DFT results

We ran r²SCAN on B1 CdO and found that its average volume per atom is 13 Å³ per atom. When it is measured, the volume is 12.95 Å³/atom (diffraction). We ran vdW-DF-cx on α-quartz-type GaAsO4 (P3121, No. 152) and found that its c33 is 96.9 GPa, its c44 is 26.0 GPa and its c66 is 15.9 GPa. When GaAsO4 (P3121) is measured, the C33 is 103.5 GPa (single crystal, Brillouin spectroscopy), the C44 is 30.7 GPa (single crystal, Brillouin spectroscopy) and the C66 is 19.2 GPa (experiment quoted from Cambon et al.). When ZrSiS (P4/nmm, No. 129) is calculated with revPBE+D3, the modulus of elasticity in shear (isotropic) is 104 GPa, the E_iso is 253 GPa, the isotropic Poisson's ratio is 0.209, the c11 is 282 GPa, the c12 is 85.4 GPa and the c13 is 81.0 GPa. When Lu5Sn3 (P63/mcm, No. 193) is calculated with PET-OMat (a learned potential that was trained on PBE), at its own relaxed structure and not DFT's, the ΔE_f is -0.7 eV per atom. When matlockite-type SrClF is calculated with optB88-vdW, the bulk elastic modulus is 55 GPa. In the lab, it shows a bulk modulus of 61 GPa. We ran revPBE on Heusler Mn2VAl (Fm-3m, No. 225) and found that its cell parameter a is 5.849 Å. As measured, it has a = 5.909 Å (L2_1 Heusler, polycrystal, 298 K, as-cast, partial atomic disorder, X-ray diffraction). When monoclinic GeP is calculated with r2SCAN+rVV10, the calculated bandgap energy is 0.7 eV. In experiments on it, the band gap is 0.9 eV. When D0a NbNi3 is calculated with LDA, the average volume per atom is 12 Å³ per atom. Experiment gives it a volume of 12.32 Å³/atom (diffraction). When rutile IrO2 is calculated with BLYP, the magnetic moment is 0.0 μB per atom. When Sn2P2S6 (Pc) is calculated with r2SCAN+rVV10, the E_coh is 3.68 eV per atom. We ran vdW-DF2 on La5Si3 (I4/mcm, No. 140) and found that its average volume per atom is 30 Å³ per atom. As measured, it has a volume of 28.05 Å³/atom (diffraction). When C15 GdAl2 is calculated with GGA-PBEsol, the c33 is 173 GPa, the c44 is 62.4 GPa and the c66 is 62.4 GPa. Experimentally, it has a C44 of 64.61 GPa (4 K, measured elastic constants). When Hg7InS6Cl5 (P-1, No. 2) (at the r2SCAN+rVV10 geometry) is calculated with CAM-B3LYP, the calculated bandgap energy is 5.2 eV. As measured, Hg7InS6Cl5 (triclinic) has a band gap of 2.54 eV. We ran r2SCAN+D4 on marcasite-type CrSb2 and found that its μ_spin(Cr) is 3.04 Bohr magnetons. Experimentally, it has an ordered moment of 1.94 μB (marcasite/loellingite type, for Cr, 4 K, neutron diffraction). We ran PBE0 on β-Ga2O3 (C2/m, No. 12) (based on the r2SCAN crystal structure) and found that its calculated bandgap energy is 4.9 eV. In experiments on it, the band gap is 4.9 eV (monoclinic). When δ-WC is calculated with HSE, the average volume per atom is 10 Å³ per atom. In experiments on WC (P-6m2), the volume is 10.32 Å³/atom (diffraction). We ran LAK on fluorite-type AuIn2 and found that its bulk elastic modulus is 41 GPa. We ran PBE0 on KH3Se2O6 (Pbcn, No. 60) and found that its ΔE_f is -1.1 eV per atom. As measured, KH3Se2O6 (Pbcn) has a formation enthalpy of -1329.1 kJ/mol (polycrystal, 298.15 K, solution calorimetry). When KAg11V4O16 (Pbca) is calculated with GGA-PBEsol, the ΔE_f is -1.2 eV per atom. When V2GeC MAX phase is calculated with LAK, the magnetic moment is 0.0 μB per atom. We ran revPBE on hexagonal Mn3Ge (P63/mmc) and found that its average volume per atom is 12 Å³ per atom. We ran r2SCAN0 on Pb2NbO2(SeO3)2Cl (P21, No. 4) and found that its ΔE_f is -1.6 eV per atom. When hcp Co is calculated with r2SCAN+D3, the average volume per atom is 10 Å³ per atom. In the lab, it shows a volume of 11.08 Å³/atom (diffraction). We ran PET-OMat (a learned potential that was trained on PBE), at its own relaxed structure and not DFT's on Rh2Si (Pnma, No. 62) and found that its average volume per atom is 13 Å³ per atom. When YAg2 (I4/mmm) is calculated with HSE, the ΔE_f is -0.3 eV per atom. When it is measured, the formation enthalpy is -79.8 kJ/mol (high-temperature direct synthesis calorimetry). When TiBr2 (P-3m1, No. 164) is calculated with MS2 (remark: in its own antiferromagnetic order), the magnetic moment is 0.0 μB per atom. When CsCl-type LuIr is calculated with r2SCAN+D4, the cell parameter a is 3.325 Å. Measurements on LuIr (Pm-3m) find a = 3.33 Å (CsCl type). We ran r2SCAN+rVV10 on jeppeite (K2Ti6O13) and found that its ΔE_f is -3.2 eV per atom. When K2CuIn3Se6 (C2/c, No. 15) is calculated with optB88-vdW, the average volume per atom is 30 Å³ per atom. In experiments on K2CuIn3Se6 (C2/c), the volume is 28.88 Å³/atom (293 K, diffraction). When B20 FeGe (P213, No. 198) is calculated with revPBE+D3, the average volume per atom is 12 Å³ per atom. Experimentally, FeGe (P213) has a volume of 12.89 Å³/atom (diffraction). When Re2P (Pnma, No. 62) is calculated with LDA, the c33 is 553 GPa, the c44 is 230 GPa and the c66 is 191 GPa. We ran AM05 on CsH2PO4 (P21/m, No. 11) and found that its average volume per atom is 15 Å³ per atom. Experiment gives it a volume of 14.67 Å³/atom (diffraction).